DFT results

Q: What does DFT (PBEsol) give for AlGe2TaO6 (Fm-3m)?
A: The volume per atom is 11.2 Å³/atom.

When Ru2FeSn (Fm-3m) is measured, the volume is 14.91 Å³/atom (diffraction).
Q: What does DFT-LDA give for L21 Ru2FeSn?
A: The volume per atom is 14.1 Å³/atom.

Task: estimate the PET-OMat-S (machine-learned potential) result for Ge3Si3N8 (Pm) (-2% biaxial strain in the (010) plane).
Answer: volume per atom 11.3 Å³/atom

In experiments on LiI (Fm-3m), the volume is 27.00 Å³/atom (diffraction).
Q: What does DFT (PBEsol) give for zinc-blende LiI (F-43m)?
A: The volume per atom is 31.7 Å³/atom.

Task: estimate the DFT (PBEsol) result for Zn4S3Te (Cm) (-2% biaxial strain in the (001) plane).
Answer: volume per atom 20.8 Å³/atom

Task: estimate the PBE+U result for Gd2Fe12Si7 (P-6).
Answer: volume per atom 13.0 Å³/atom

Task: estimate the GFN1-xTB (tight binding) result for Sn6O (P-31c).
Answer: volume per atom 17.9 Å³/atom

Task: estimate the DFT-LDA result for Pb3Ge5 (C222).
Answer: volume per atom 22.5 Å³/atom